First-principles data

When LuGaO3 (space group Imma) is calculated with LDA (VWN), the calculated Eg is 3.47 eV.

We ran r²SCAN+rVV10 on K2TeO4 (space group I4/mmm) (remark: doubtful: it includes the strain energy of another functional's geometry) and found that its ΔEf is -1.66 eV/atom.

We ran DD-r²SCANH on ordered Mg0.4Hg0.4Zn0.2Se (space group R3m) and found that its calculated minimum direct energy gap is 1.428 eV.

We ran HSE06 on gamma-TiAl and found that its softest optical mode frequency at q = 0 (negative if unstable) is 277.4 cm-1.

When VAlC2 (space group P3m1) is calculated with HSE06 (remark: doubtful: it relaxed to a cell whose proportions differ from the given one's by over 8%), the ΔEf is 0.02 eV/atom.

We ran MEAM (force field) on AlN (-1.2% biaxial strain in the (10-10) plane) and found that its V/N is 10.3 Å³/atom. When unstrained AlN (P63mc) is measured, the volume is 10.43 Å³/atom (diffraction).

When Li2O (space group Fm-3m) (+6.75% shear strain between [001] and [110]) is calculated with PET-OMat-S+D3(BJ) (machine-learned potential), the ΔE vs. the undeformed cell is 7.719 meV atom⁻¹ and the tangential stress is 4.752 GPa.

We ran vdW-DF3-opt2 on La3P2Te (space group Immm) and found that its D(E) averaged from about 0.4 eV below to about 0.4 eV above EF is 0.342 states/eV per atom.

When PdCu2Sn2 (space group P-6m2) is calculated with r2SCAN, the ρλ along the c-axis is 16.98 10⁻¹⁶ Ω m².

When KSeO4 (space group P-1) is calculated with HSE06, the ΔEf is -0.94 eV/atom.

We ran LAK on Mg2SrBr6 (space group P-62m) (remark: doubtful: it includes the strain energy of another functional's geometry) and found that its ΔEf is -1.80 eV/atom.

We ran r2SCAN on In2Al2P3As (space group P-4m2) (+1.5% uniaxial strain along [110]) and found that its softest optical mode frequency at q = 0 (negative if unstable) is 54.10 cm-1.

When Cs2HgS2 (space group I4/mmm) is calculated with HSE06, the ρ is 3.991 g/cm³, the mean nearest-neighbor separation is 2.782 Å, the unit-cell parameter a is 5.095 Å, the unit-cell edge length c is 17.00 Å and the average distance from the Cs site to its 5 nearest neighbors is 3.597 Å.

We ran PET-OMat-S (machine-learned potential) on LaEr2In3 (space group P4/mmm) and found that its V/N is 27.6 Å³/atom.

We ran r²SCAN+rVV10 on MoP2 (space group Cmc21) and found that its V/N is 14.7 Å³/atom.

We ran PBEsol on AgRhTe2 (space group R-3m) and found that its ΔEf is -0.14 eV/atom.